{"compound": "B2NP", "space_group": "P-3m1, #164", "method": "r2SCAN+rVV10", "density [g/cm³]": 3.571, "mean distance to the nearest neighbour [Å]": 1.924, "lattice constant a [Å]": 2.631, "lattice constant c [Å]": 5.167, "mean distance from the B site to its 3 nearest neighbours [Å]": 1.844}
{"compound": "ZrSi (zirconium monosilicide)", "space_group": "Cmmm, #65", "system": "initial space group Cmmm", "method": "DFT (LDA)", "density of states within about 0.4 eV of the Fermi level [states/eV per atom]": 0.517}
{"compound": "CrNb3N4", "space_group": "R-3m, #166", "method": "MACE-MPA-0 (machine-learned potential)", "formation energy [eV per atom]": -0.8}
{"compound": "AlSc3O6", "space_group": "Cm, #8", "method": "DFT-PBEsol", "hole mass (harmonic mean over directions) [m_e]": 2.232}
{"compound": "Mg2CdZn3O6", "space_group": "R3", "system": "+2.4% uniaxial strain along [0001]", "method": "DFT-PBEsol", "lowest optical phonon at the zone centre (negative if imaginary) [cm⁻¹]": 80.52}
{"compound": "AlB2N3", "space_group": "Cmc2_1, #36", "system": "at p = 4 GPa", "method": "DFT-r2SCAN", "lattice constant a [Å]": 2.711, "lattice constant b [Å]": 14.57, "lattice constant c [Å]": 4.337, "density [g/cm³]": 3.515, "mean distance to the nearest neighbour [Å]": 1.604, "shortest distance from Al to its first shell of neighbours [Å]": 1.807}
{"compound": "Er3Mn8B6", "space_group": "Fmmm, #69", "method": "DFT-PBE", "volume [Å³ per atom]": 12}
{"compound": "La2ScGa9", "space_group": "P-3m1, #164", "method": "PET-OMAD-S (machine-learned potential)", "formation energy [eV per atom]": -0.5}
{"compound": "AgCu2Ga", "space_group": "P4/mmm", "method": "DFT-r2SCAN", "density of states within about 0.2 eV of the Fermi level [states/eV per atom]": 0.250, "mean Fermi velocity [10⁵ m/s]": 11.03}
{"compound": "hcp osmium", "system": "(0001)-plane biaxial strain: +2.25%", "method": "DFT-PBEsol", "remark": "without LO-TO splitting", "highest zone-center phonon [cm⁻¹]": 225}
{"compound": "Bi2Sb", "space_group": "C2/m, #12", "system": "under uniaxial strain of +2% in the [001] direction", "method": "DFT-PBEsol", "lattice constant a [Å]": 7.927, "lattice constant b [Å]": 4.439, "lattice constant c [Å]": 11.24, "density [g/cm³]": 9.072, "mean distance to the nearest neighbour [Å]": 3.007, "shortest distance from Sb to its first shell of neighbours [Å]": 2.988, "lab value": "unstrained Bi2Sb (R-3m): density 8.886 g/cm³ (287.15 K, specific gravity of Bi-Sb alloy)"}
{"compound": "MnPS4", "space_group": "C2/m, #12", "method": "rVV10", "volume [Å³ per atom]": 21}
{"compound": "Cr3Te4", "space_group": "C2/m", "system": "spins ferromagnetic", "method": "DFT-PBEsol", "density of states within about 0.4 eV of the Fermi level [states/eV per atom]": 0.475, "spin polarisation near the Fermi level [%]": 39.41, "largest spin moment on one atom [μB]": 3.136, "lab value": "Cr3Te4 (monoclinic, C2/m): ordered moment 2.68 μB (single crystal, for Cr, 3 K, field-dependent magnetization M(H))"}
{"compound": "SnCSi2O8", "space_group": "P3, #143", "method": "DFT-PBE", "electron effective mass [electron masses]": 0.82}
{"compound": "MnPdPtNi", "space_group": "Pmmm, #47", "method": "MACE-MPA-0 (machine-learned potential)", "remark": "without LO-TO splitting", "highest zone-center phonon [cm⁻¹]": 216}
{"compound": "MgGeNP", "space_group": "P3m1", "method": "DFT-PBE", "volume [Å³ per atom]": 17}